We ran RPBE on BaMgF4 [Cmc21] and found that its high-frequency relative permittivity is 2.20. We ran HSE06 on Gd5Si3 [P63/mcm] and found that its E_form is -0.72 eV per atom. Measurements on In2HgS4 (Fd-3m) find a band gap of 2.0 eV (spinel). When In2HgS4 thiospinel (r2SCAN-optimized structure) is calculated with QSGW, the computed bandgap energy is 1.80 eV. We ran revPBE+D3 on Eu3Sb4S9 [Pnma] and found that its spin moment at the Eu site is 6.70 μB. Measurements on Pb (Fm-3m) find a bulk modulus of 44.7 GPa (cubic, 300 K). We ran r2SCANh on Pb [Fm-3m] and found that its bulk modulus B0 is 46 GPa. We ran SCAN on scacchite (MnCl2) [R-3m] and found that its computed minimum vertical gap between the valence and conduction bands is 3.29 eV. In the lab, TiCoSb (F-43m) shows a = 5.883 Å (C1b half-Heusler, X-ray powder diffraction). We ran PBEsol on half-Heusler TiCoSb [F-43m] and found that its unit cell dimension a is 5.818 angstrom. When monoclinic Mg7Si4O16H2 [C2] is calculated with LAK, the orientation-averaged shear modulus G is 99.1 GPa, the Young's modulus of a randomly oriented polycrystal is 243 GPa and the orientation-averaged Poisson's ratio is 0.228. As measured, ErPO4 (I41/amd) has a highest zone-centre phonon of 1060 cm⁻¹ (single crystal, 295 K, polarised Raman scattering). When tetragonal ErPO4 is calculated with HSEsol (remark: without LO-TO splitting), the maximum zone-center phonon frequency (no LO-TO splitting) is 1098 1/cm. When cubic CsPbCl3 [Pm-3m] (on the r2SCAN+rVV10 structure) is calculated with TASK, the computed bandgap energy is 3.40 eV. In experiments on Ge (Fd-3m), the cohesive energy is 3.85 eV per atom (diamond structure, single crystal). We ran r2SCAN on Ge and found that its cohesion energy is 3.88 eV per atom. We ran PET-OMat, harmonic, on a structure that the potential relaxed and DFT didn't on K3YF6 [P21/c] (remark: without LO-TO splitting) and found that its maximum zone-center phonon frequency (no LO-TO splitting) is 445 1/cm.